Simulation summary

At the r2SCAN+D3(BJ) level, monoclinic ordered InGaTe1.5S1.5 (No. 8) shows a crystallographic density D_x of 5.220 g cm⁻³, a mean nearest-neighbour distance of 2.486 Å, a lattice parameter a of 20.51 Å, a b of 3.977 Å, a c of 6.672 Å and an angle β between the conventional lattice vectors a and c of 97.50 degrees.

At the DFT-HSE06 level, a (010) film of Ag2PdF4 (film thickness ~9 Å, plane indexed on the ordered lattice, Br replacing the outermost F atoms) shows an ionization potential (IP) of 6.7 eV.

At the DFT-HSE06 level, the trigonal ordered In0.75Al0.25As0.5Sb0.5 (11-20) surface (No. 156) (film 6.6 angstroms in thickness) shows an ionization potential (IP) of 5.4 eV.

According to rVV10, tetragonal niobium(IV) fluoride (No. 139) has a formation energy of -3.1 eV/atom.

According to PBEsol+SOC, the trigonal Mn2Fe3Al4 (10-10) surface (No. 164) (film 7.1 angstroms in thickness) has a total magnetic moment per atom of 1.1 μB per atom.

At the DFT-HSE06 level, a neutral V_Ga center (next to 3 As and 1 Sb) in rhombohedral In4Ga3As6Sb (No. 160) (42-atom host supercell) shows a calculated ε(lowest unoccupied) − ε(highest occupied) of 0.000 eV.

According to DFT (LDA), the cubic InSnBi (110) surface (No. 216) (film 10.3 angstroms in thickness) has a work function Φ of 4.2 eV.

According to DFT-r2SCAN, the orthorhombic Hf6In5Sb (010) surface (No. 65) (film 19.8 angstroms in thickness) has a work function Φ of 3.9 eV.

According to PET-OMAD-S (machine-learned potential), tetragonal TaTi5In2 (No. 139) has a mean atomic volume of 18 A^3/atom.

At the DFT-PBEsol level, a neutral Nb_Sc center in tetragonal ScNbPd6 (No. 123) (32-atom host supercell) shows a N(E) within ~0.4 eV of E_F of 0.747 states/eV per atom.

According to DFT-PBEsol, a K_Lu center in scheelite-type lutetium vanadate (No. 88) (1 out of 8) (remark: doubtful: the moment doesn't fit the electron count, so bands are partly filled on this k-mesh) has a calculated width of the largest electronic gap close to E_F of 2.501 eV and a calculated ε(lowest unoccupied) − ε(highest occupied) of 0.000 eV. Experiment gives undoped LuVO4 (I41/amd) a band gap of 3.79 eV (normal-incidence reflectance maximum).

At the DFT-PBEsol level, a neutral Nb_Ta center in rhombohedral TaNb5C3 (No. 146) (36-atom host supercell) (remark: doubtful: the average over energy may be far from the value at the Fermi level itself, and can even change the other way) shows a N(E) within ~0.4 eV of E_F of 0.487 states/eV per atom.

At the DFT-r2SCAN level, the monoclinic Cr3Rh4 (100) surface (No. 12) (film 8.2 angstroms in thickness) (remark: doubtful: the cells may be in different spin or electronic states, so their differences needn't come from the stated change) shows a surface formation energy of 1.8 J m-2.

According to DFT-PBEsol, a neutral v_Ni center in hexagonal VNi2Ga (No. 194) (32-atom host supercell, chemical potentials taken from the elemental phases) has a ΔE_f of 1.6 eV.

At the DFT-r2SCAN level, the tetragonal MgSc5Ir4 (110) surface (No. 123) (film 8.9 angstroms in thickness) shows a calculated band gap of 0.0 eV.

At the rev-vdW-DF2 level, a neutral V_La center (14-fold site) in orthorhombic La3Pt2Pd2Ge4 (No. 71) (33-atom host supercell, chemical potentials taken from the elemental phases) (remark: doubtful: it includes the strain energy of another functional's geometry) shows a ΔE_f of 4.3 eV.

According to r2SCAN+SOC, a neutral Se_I center in rhombohedral Mo3Se3I (No. 148) (28-atom host supercell, chemical potentials taken from the elemental phases) (remark: doubtful: it includes the strain energy of another functional's geometry) has a ΔE_f of 0.2 eV.

At the PET-MAD-S 1.6 (machine-learned potential) level, tetragonal BaGeAs2 (No. 122) (remark: without LO-TO splitting) shows a highest optical phonon frequency at Γ of 267 cm^-1.

At the DFT-HSE06 level, orthorhombic Bi2InSbTe6 (No. 44) shows a calculated band gap of 0.0 eV.

At the DFT-r2SCAN level, the (010) surface of Ag3AuS2 (Ibam) (19.0 Å film) shows an electron affinity (EA) of 3.5 eV.

At the rev-vdW-DF2 level, Sn substituting for Bi (site 1 of 2) in rhombohedral BaBiO3 (R-3) (1 in 6) (remark: doubtful: it includes the strain energy of another functional's geometry) shows a substitutional energy of -1.2 eV.

At the DFT (LDA) level, Ga substituting for Ge in HfCoGe (P4/nmm) (1 in 8) (remark: doubtful: it includes the strain energy of another functional's geometry) shows a substitutional energy of 0.6 eV.

At the DFT-r2SCAN level, a Gd_Y center (4-fold site) in tetragonal Y3Si2 (No. 127) (1 out of 18) (remark: doubtful: it includes the strain energy of another functional's geometry) shows a substitutional energy of 0.1 eV.

At the DFT-HSE06 level, an Ag_Ru center in orthorhombic Ta2RuCo5 (No. 65) (1 out of 4) shows a N(E) within ~0.4 eV of E_F of 0.363 states/eV per atom.

At the DFT-r2SCAN level, a Cd_Ga center (5-fold site) in orthorhombic Ca2AgCu4Ga3 (No. 21) (1 out of 9) shows a lattice parameter a of 5.938 Å, a b of 5.844 Å, a c of 10.42 Å, an average distance from the dopant site to its 5 nearest neighbors of 2.653 Å and a relative change in volume per atom of 1.579 %.

According to DFT-r2SCAN, MgCN2 (R-3m) has a calculated minimum direct band gap of 5.197 eV.

According to r2SCAN+rVV10, a Co_Rh center in cubic ScRhTe (No. 216) (1 out of 8) has a substitutional energy of 1.3 eV.

According to DFT-PBEsol, cubic K2LaO6At (No. 225) (remark: doubtful) has a mean clamped-ion dielectric constant of 4.505 and an orientationally averaged refractive index in the long-wavelength limit of 2.123.

According to DFT-r2SCAN, the orthorhombic YbCoO3 (001) surface (film 10.0 angstroms in thickness) has a surface formation energy of 1.9 J m-2.

According to DFT-r2SCAN, monoclinic Y4NiPd3Si2 (No. 8) has a mean nearest-neighbour (NN) distance of nickel for a coordination number of 10 of 2.797 Å and a mean nearest-neighbour (NN) distance of palladium for a coordination number of 10 of 2.852 Å.

At the DFT-PBEsol level, a Se_Te center (4-fold site) in pyrite-type Ir3Te8 (No. 148) (1 out of 32) shows a substitutional energy of 0.2 eV.

At the r2SCAN+D3(BJ) level, a Sc_Ge center in scheelite zirconium orthogermanate (1 out of 8) shows a substitutional energy of -2.3 eV.